1T-PtS2 in P-3m1 ((0001) plane strained biaxially by -1.2%) was studied in GFN1-xTB (tight binding) (remark: without LO-TO splitting), where its maximum zone-center phonon frequency (no LO-TO splitting) equals 243 cm-1. Experimentally, PtS2 (P-3m1) has a highest zone-centre phonon of 343 cm⁻¹ (film, Raman).
ordered InP0.5As0.5 in P3m1 ((0001) plane strained biaxially by +1%) was studied in GFN1-xTB (tight binding) (remark: without LO-TO splitting), where its maximum zone-center phonon frequency (no LO-TO splitting) equals 342 cm-1.
Within PBE, ordered Al0.5In0.5As0.5Sb0.5 in Pmm2 (same cell size and shape as AlInPSb) (remark: without LO-TO splitting) is found to have a maximum zone-center phonon frequency (no LO-TO splitting) of 335 cm-1.
K2AgAs in P6_3/mmc was studied in PBEsol (remark: without LO-TO splitting), where its maximum zone-center phonon frequency (no LO-TO splitting) equals 154 cm-1.
Na3As-type Na3Sb was studied in r2SCAN (remark: without LO-TO splitting), where its maximum zone-center phonon frequency (no LO-TO splitting) equals 203 cm-1.
HgZnS2 in R3m (+2% biaxial strain in the (0001) plane) was studied in Stillinger-Weber (force field) (remark: without LO-TO splitting), where its maximum zone-center phonon frequency (no LO-TO splitting) equals 442 cm-1.
MoSeTe in P-6m2 ((0001) plane strained biaxially by -1.5%) was studied in PBE+D3(BJ) (remark: without LO-TO splitting), where its maximum zone-center phonon frequency (no LO-TO splitting) equals 341 cm-1.
Within PET-OMat-S (machine-learned potential), PtCu6 in R-3m (remark: without LO-TO splitting) is found to have a maximum zone-center phonon frequency (no LO-TO splitting) of 248 cm-1.
Within SevenNet-0+D3(BJ) (machine-learned potential), a free-standing 2D crystal of HfSe2 (biaxial in-plane strain ε = +0.8%) (remark: without LO-TO splitting) is found to have a maximum zone-center phonon frequency (no LO-TO splitting) of 205 cm-1.
Within MACE-MPA-0 (machine-learned potential), Hg2SSe in R3m (remark: without LO-TO splitting) is found to have a maximum zone-center phonon frequency (no LO-TO splitting) of 222 cm-1.
MgLi2 in Fd-3m ((001) plane strained biaxially by +1%) was studied in MEAM (force field) (remark: without LO-TO splitting), where its maximum zone-center phonon frequency (no LO-TO splitting) equals 411 cm-1.
Within PET-OMAD-S (machine-learned potential), CsGeI2Br in Pmmm (remark: without LO-TO splitting) is found to have a maximum zone-center phonon frequency (no LO-TO splitting) of 138 cm-1.
ordered Sn0.2Ge0.8S in I4/mmm was studied in MACE-MPA-0 (machine-learned potential) (remark: without LO-TO splitting), where its maximum zone-center phonon frequency (no LO-TO splitting) equals 276 cm-1.
ordered Si0.5Ge0.5 in Pmma was studied in PBEsol (remark: without LO-TO splitting), where its maximum zone-center phonon frequency (no LO-TO splitting) equals 480 cm-1. In experiments on Si0.5Ge0.5 (diamond-type random alloy, Fd-3m), the highest zone-centre phonon is 490 cm⁻¹ (film, 300 K, Raman scattering).
half-Heusler TiCoSb in F-43m (at 4 GPa) was studied in MACE-MPA-0 (machine-learned potential) (remark: without LO-TO splitting), where its maximum zone-center phonon frequency (no LO-TO splitting) equals 242 cm-1. Measurements on TiCoSb (half-Heusler, F-43m) at ambient pressure find a highest zone-centre phonon of 264 cm⁻¹ (300 K, Raman spectroscopy).
Within LDA, ordered Ge0.125Si0.875 in P-43m ((001) plane strained biaxially by -2.4%) (remark: without LO-TO splitting) is found to have a maximum zone-center phonon frequency (no LO-TO splitting) of 513 cm-1.
hexagonal CdS was studied in PBEsol (remark: without LO-TO splitting), where its maximum zone-center phonon frequency (no LO-TO splitting) equals 295 cm-1. When CdS (F-43m) is measured, the highest zone-centre phonon is 246 cm⁻¹ (film, 4.1 nm, 100 K, in situ resonant Raman).
Within r2SCAN, merenskyite (PdTe2) (at 4 GPa) (remark: without LO-TO splitting) is found to have a maximum zone-center phonon frequency (no LO-TO splitting) of 188 cm-1.
Within PBE, ordered Al0.5Ga0.5P in P-4m2 (uniaxial strain ε = -1.5% along [110]) (remark: without LO-TO splitting) is found to have a maximum zone-center phonon frequency (no LO-TO splitting) of 426 cm-1.
Sr2TiNbO6 in P4/mmm was studied in MACE-MPA-0 (machine-learned potential) (remark: without LO-TO splitting), where its maximum zone-center phonon frequency (no LO-TO splitting) equals 562 cm-1.
Within AM05, Al3As2Sb in I-4m2 (remark: without LO-TO splitting) is found to have a maximum zone-center phonon frequency (no LO-TO splitting) of 364 cm-1.
Within PBE, ordered Mg0.5Zn0.5Se in R-3m (at 1 GPa) (remark: without LO-TO splitting) is found to have a maximum zone-center phonon frequency (no LO-TO splitting) of 264 cm-1.
HgS in F-43m (same cell size and shape as HgSe) was studied in LDA (remark: without LO-TO splitting), where its maximum zone-center phonon frequency (no LO-TO splitting) equals 132 cm-1. Measurements on HgS (F-43m) find a highest zone-centre phonon of 177 cm⁻¹ (film, optical spectra).
Within PBEsol, YAl2 in Fd-3m (remark: without LO-TO splitting) is found to have a maximum zone-center phonon frequency (no LO-TO splitting) of 398 cm-1.
Within PBEsol, HfTiO4 in Cmmm (on the lattice of GeTiO4) (remark: without LO-TO splitting) is found to have a maximum zone-center phonon frequency (no LO-TO splitting) of 976 cm-1.
Within PET-OMAD-S (machine-learned potential), TiWAl6 in P4/mmm (remark: without LO-TO splitting) is found to have a maximum zone-center phonon frequency (no LO-TO splitting) of 365 cm-1.
Within PBEsol, BiInN2 in P4/mmm (remark: without LO-TO splitting) is found to have a maximum zone-center phonon frequency (no LO-TO splitting) of 275 cm-1.
Within PBEsol, Na4IrO4 in I4/m (at 10 GPa) (remark: without LO-TO splitting) is found to have a maximum zone-center phonon frequency (no LO-TO splitting) of 756 cm-1.
Within r2SCAN, hcp Mg in P63/mmc (remark: without LO-TO splitting) is found to have a maximum zone-center phonon frequency (no LO-TO splitting) of 266 cm-1. Experiment gives it a highest zone-centre phonon of 7.23 THz, or 241 cm⁻¹ (hcp, 290 K, Γ3+ mode, from force-constant fit to measured phonon data).
Within PET-OMat-S+D3(BJ) (machine-learned potential), ordered Hf0.5Zr0.5Se2 in P-3m1 ((0001) plane strained biaxially by +1.5%) (remark: without LO-TO splitting) is found to have a maximum zone-center phonon frequency (no LO-TO splitting) of 255 cm-1.
Within PBEsol, δ′-NbN (uniaxial strain ε = +1.6% along [0001]) (remark: without LO-TO splitting) is found to have a maximum zone-center phonon frequency (no LO-TO splitting) of 644 cm-1.
ScAlP2 in R-3m was studied in PET-OMAD-S (machine-learned potential) (remark: without LO-TO splitting), where its maximum zone-center phonon frequency (no LO-TO splitting) equals 322 cm-1.